With LDA, we obtain for TaTi2CN2 (space group P3m1) a DOS within ~0.2 eV of E_F of 0.834 states/eV per atom and a largest local magnetic moment (spin contribution) of 0.002 μ_B.
With PBEsol, we obtain for NiAl2 (space group Fm-3m) a cell volume per atom of 14.9 Å³ per atom.
With PBEsol, we obtain for a sheet of ZrS2 an average nearest-neighbor distance of 2.549 Å, a geometric thickness (center to center of the outermost atoms) of 2.895 Å, a unit cell dimension a of 3.633 Å and a mean bond length between the Zr site and its 6 nearest neighbours of 2.549 Å.
With rev-vdW-DF2, we obtain for Al2B4N3P3 (space group P3m1) a cell volume per atom of 12.1 Å³ per atom.
With MACE-MPA-0 (machine-learned potential), we obtain for Ge5S2Se3 (space group Immm) (at 1 GPa) a cell volume per atom of 21.4 Å³ per atom.
With PET-MAD-S 1.6 (machine-learned potential), we obtain for CdHg2SeTe2 (space group P3m1) a bulk modulus B of 40 GPa.
With PBE, we obtain for LaYCu2O4 (space group C2/m) a m_e* of 0.76 m_e.
With rev-vdW-DF2, we obtain for NaGaSeTe (space group R3m) (remark: doubtful: it includes the strain energy of another functional's geometry) a ΔE_f of -0.17 eV per atom.
With LDA, we obtain for tetragonal strontium zirconium oxide (space group I4/mcm) a cell volume per atom of 13.4 Å³ per atom. When SrZrO3 (Pnma) is measured, the volume is 13.79 Å³/atom (diffraction).
Calculations on GaAl2 (space group I4/mmm) (under 2.5 GPa) with PBEsol yield a DOS within ~0.2 eV of E_F of 0.386 states/eV per atom.
With LAK, we obtain for hexagonal close-packed platinum (+3% (0001) biaxial strain) a cell volume per atom of 16.6 Å³ per atom. When unstrained Pt (Fm-3m) is measured, the volume is 15.09 Å³/atom (diffraction).
With PET-MAD-S 1.6 (machine-learned potential), we obtain for AuScSe2 (space group I4_1/amd) a ΔE_f of -1.06 eV per atom.
Calculations on Hf2W (space group Cmmm) with LDA yield a cell volume per atom of 18.4 Å³ per atom.
With PBE, we obtain for YSc2In2N5 (space group R-3m) (-0.5% biaxial strain in the (0001) plane) a lattice strain Δd/d_0 of the (0001) planes of 0.265 %.
With PBE, we obtain for Hf2Ti3CN4 (space group R3m) (-3% (0001) biaxial strain) a DOS within ~0.2 eV of E_F of 0.346 states/eV per atom, a strain energy of 31.45 meV atom⁻¹ and a direction-averaged in-plane stress σ_ip (positive for tension) of -16.40 GPa.
Calculations on Ca2OF2 (space group Cmmm) with HSEsol yield a calculated energy band gap of 4.40 eV.